Calculated properties

We ran PBE0 on Sn5O6 (P2_1/c) (+3.6% [001] uniaxial strain, lateral dimensions fixed) and found that its calculated min. direct gap is 3.260 eV.

As measured, BN (hexagonal (h-BN), P63/mmc) has a smallest direct gap of 6.4 eV (film, 300 K, photocurrent spectroscopy). We ran HSE06@PBE on h-BN (P63/mmc) (+1.6% uniaxial strain along [11-20]) and found that its calculated min. direct gap is 4.793 eV.

We ran PBE on NaNbO2 (P6_3/mmc) and found that its calculated min. direct gap is 1.620 eV.

When defect chalcopyrite CdGa2Te4 (+3.6% equibiaxial strain in (001), other strain components zero) is calculated with RPBE, the calculated min. direct gap is 1.246 eV.

When Na2PtO3 (Fddd) is calculated with HSE06@PBE, the calculated min. direct gap is 3.153 eV.

We ran r2SCAN on Rb2FBr (P4/mbm) (-1% strain applied along the [100] axis) and found that its calculated min. direct gap is 4.440 eV.

When Pb2SnSe2Te (Immm) is calculated with r²SCAN+rVV10 (remark: doubtful: the gap is so narrow that the bands may be crossed or inverted), the calculated min. direct gap is 0.058 eV.

We ran TPSS on BNbO4 (Cmmm) and found that its calculated min. direct gap is 1.266 eV.

When TlAlZr2O6 (Amm2) is calculated with PBE, the calculated min. direct gap is 3.120 eV.

As measured, unstrained CaCl2 (Pnnm) has a band gap of 10.5 eV (single crystal, XPS and quantum yield). When orthorhombic CaCl2 (Pnnm) (-1.2% (010) biaxial strain) is calculated with HSE06@PBE (remark: doubtful: the cell may not be fully relaxed), the calculated min. direct gap is 6.978 eV.

We ran GFN1-xTB (tight binding) on ordered Zr0.25Ti0.75O2 (Cmmm) (-0.8% (010) biaxial strain) and found that its calculated min. direct gap is 1.616 eV.

We ran PBE on La2PbGeO6 (I4/m) and found that its calculated min. direct gap is 2.036 eV.

When CsICl2 (R-3m) (+1.5% shear strain between [0001] and [1-100]) is calculated with PBE0@PBE, the calculated min. direct gap is 4.388 eV.

When ordered In0.5Ga0.25Al0.25P (P-4m2) (+1% equibiaxial strain in (001), other strain components zero) is calculated with r2SCAN, the calculated min. direct gap is 1.639 eV.

We ran LDA on ordered AlTe0.5Se0.25S0.25 (P3m1) (-1.6% (0001) biaxial strain) and found that its calculated min. direct gap is 1.059 eV.

When ScGaN2 (P3m1) (at 3 GPa) is calculated with AM05, the calculated min. direct gap is 2.280 eV.

As measured, SnTe (Fm-3m) has a band gap of 0.18 eV (rock salt). We ran r²SCAN0 on rock-salt SnTe and found that its calculated min. direct gap is 0.922 eV.

Measurements on unstrained GeS (Pnma) find a smallest direct gap of 1.6 eV (single crystal, room-temperature absorption). When GeS (R3m) (+1.5% biaxial strain in the (0001) plane) is calculated with GW (G₀W₀@PBE) (remark: doubtful: the step to a band edge, which was taken from another method's bands, may not hold here), the calculated min. direct gap is 0.212 eV.

When ordered In0.5Ga0.5P0.5Sb0.5 (Pmm2) (-2.4% (001) biaxial strain) is calculated with TASK, the calculated min. direct gap is 0.363 eV.

When GeSi2 (I-4m2) (-2% strain applied along the [001] axis) is calculated with GW (G₀W₀@PBE), the calculated min. direct gap is 0.793 eV.

We ran PBE0@PBE on Ag2KInF6 (Fm-3m) and found that its calculated min. direct gap is 5.628 eV.

We ran HSE06@PBE on Y2GeSiO7 (C2/m) (-2% strain applied along the [100] axis) and found that its calculated min. direct gap is 6.290 eV.

We ran HSE06 on SnSiO4 (F-43m) and found that its calculated min. direct gap is 4.628 eV.

When β-Ge3N4 (P63/m) (+1.2% biaxial strain in the (0001) plane) is calculated with PBE, the calculated min. direct gap is 1.469 eV.

When Sr2TiPbO6 (P4/mmm) is calculated with HSE06, the calculated min. direct gap is 1.881 eV.

When Sr2BiNbO6 (I4/m) is calculated with PBEsol, the calculated min. direct gap is 2.061 eV.

When CuAu-ordered GaAlAs2 (P-4m2) is calculated with GW (G₀W₀@PBE), the calculated min. direct gap is 1.915 eV.

When ordered In0.5Ga0.5S0.5Se0.5 (P3m1) (-1.5% (0001) biaxial strain) is calculated with HSE06@PBE, the calculated min. direct gap is 1.707 eV.

Experimentally, CdTe (wurtzite, P63mc) has a band gap of 1.53 eV (nanostructure, micro-photoluminescence). When hexagonal CdTe is calculated with PBE+rVV10L, the calculated min. direct gap is 0.625 eV.

When PbTiO3 (R3m) is calculated with PBE0 (remark: doubtful: the step to a band edge, which was taken from another method's bands, may not hold here), the calculated min. direct gap is 4.220 eV.

When Sc2GaN3 (Immm) (under an applied pressure of 20 GPa) is calculated with PBEsol, the calculated min. direct gap is 1.653 eV.

When ZnSn3O4 (P4mm) is calculated with LDA, the calculated min. direct gap is 1.625 eV.